Compound & Symmetry & System & Method & Remark & top zone-centre optical mode [cm-1] & measured \\
\hline
hexagonal Al5C3N & P63mc, no. 186 & -2% biaxial strain in the (0001) plane & PBEsol & without LO-TO splitting & 866 & unstrained Al5C3N (P63mc): highest zone-centre phonon 855 cm⁻¹ (powder, Raman backscattering) \\